DFT-r2SCAN run on N4WZn3 (P-43m, cubic) finished: average volume per atom = 12.1 Å^3/atom
r²SCAN+rVV10 run on AsBaCsSe4 (Pnma, orthorhombic) finished: average volume per atom = 32.7 Å^3/atom
DFT-r2SCAN run on RbSnBi (Pnma) finished: average volume per atom = 43.4 Å^3/atom
DFT-r2SCAN run on GdLuO4 (Cm, monoclinic) finished: average volume per atom = 12.8 Å^3/atom
r²SCAN+rVV10 run on SrBe(CN2)2 (Pnma) finished: average volume per atom = 12.7 Å^3/atom
DFT-r2SCAN run on Al8Na2Zn9 (R-3m, rhombohedral) finished: average volume per atom = 16.5 Å^3/atom
r²SCAN+rVV10 run on BiNd2O2 (I4/mmm, tetragonal) finished: average volume per atom = 22.1 Å^3/atom
DFT-r2SCAN run on La3Pd8Sb4 (Fm-3m) finished: average volume per atom = 20.6 Å^3/atom
DFT-r2SCAN run on In3O3N (R3m) finished: average volume per atom = 14.0 Å^3/atom
DFT-HSE06 run on O2PbZn (Pbca, orthorhombic) finished: average volume per atom = 15.7 Å^3/atom
r²SCAN+rVV10 run on (NO)(PF6) (nitrosonium hexafluorophosphate) (P-1, triclinic) finished: average volume per atom = 11.3 Å^3/atom
DFT-r2SCAN run on Nb2N (diniobium nitride) (Pbcn, orthorhombic) finished: average volume per atom = 13.5 Å^3/atom
HSE06+D3 run on F6GeO18S8Te2 (P-1, triclinic) finished: average volume per atom = 16.2 Å^3/atom
DFT-r2SCAN run on PdPtBe4 (F-43m) finished: average volume per atom = 10.1 Å^3/atom
DFT-r2SCAN run on rutile GeO2 (P42/mnm) finished: average volume per atom = 9.3 Å^3/atom [experiment: volume 9.26 Å³/atom (diffraction)]
DFT-r2SCAN run on O3TaTl (P21/c, monoclinic) finished: average volume per atom = 16.6 Å^3/atom
r²SCAN+D4 run on As2SeTe2 (R-3m, rhombohedral) finished: average volume per atom = 26.8 Å^3/atom
DFT-r2SCAN run on CrO6Rh3 (R3, rhombohedral) finished: average volume per atom = 10.4 Å^3/atom
r²SCANh run on HI2K (Pnnm, orthorhombic) finished: average volume per atom = 41.1 Å^3/atom
DFT-r2SCAN run on Al3Co4Ga (Im-3m, cubic) finished: average volume per atom = 11.4 Å^3/atom
DFT-r2SCAN run on Al2CaS6Si (P1, triclinic) finished: average volume per atom = 23.1 Å^3/atom
r²SCAN+rVV10 run on BeMgTe2 (I-42d, tetragonal) finished: average volume per atom = 27.4 Å^3/atom
DFT-r2SCAN run on C2LiSi (I-4m2, tetragonal) finished: average volume per atom = 15.3 Å^3/atom
DFT-r2SCAN run on wurtzite gallium arsenide (P63mc, hexagonal) finished: average volume per atom = 22.7 Å^3/atom [experiment: GaAs (F-43m): volume 22.59 Å³/atom (diffraction)]
DFT-r2SCAN run on S3Sc4 (Cmmm, orthorhombic) finished: average volume per atom = 19.2 Å^3/atom
DFT-r2SCAN run on Ca2Ga8Ni9 (R-3m, rhombohedral) finished: average volume per atom = 13.8 Å^3/atom
DFT-r2SCAN run on BaLa2S5Zn (I4/mcm, tetragonal) finished: average volume per atom = 24.3 Å^3/atom [experiment: volume 24.20 Å³/atom (diffraction)]
r²SCAN+rVV10 run on AlAs2Ga3Li2Te4 (Cm, monoclinic) finished: average volume per atom = 25.9 Å^3/atom
r²SCAN+U run on MoNbO4 (P-421m, tetragonal) finished: average volume per atom = 12.0 Å^3/atom
HSEsol run on As4HgSi2Zn (Pc, monoclinic) finished: average volume per atom = 22.2 Å^3/atom
DFT-PBEsol run on LiSc3O3N (Pm-3m) finished: average volume per atom = 10.3 Å^3/atom
DFT-PBEsol run on BiCu2Ga4 (I4/mmm, tetragonal) finished: average volume per atom = 18.1 Å^3/atom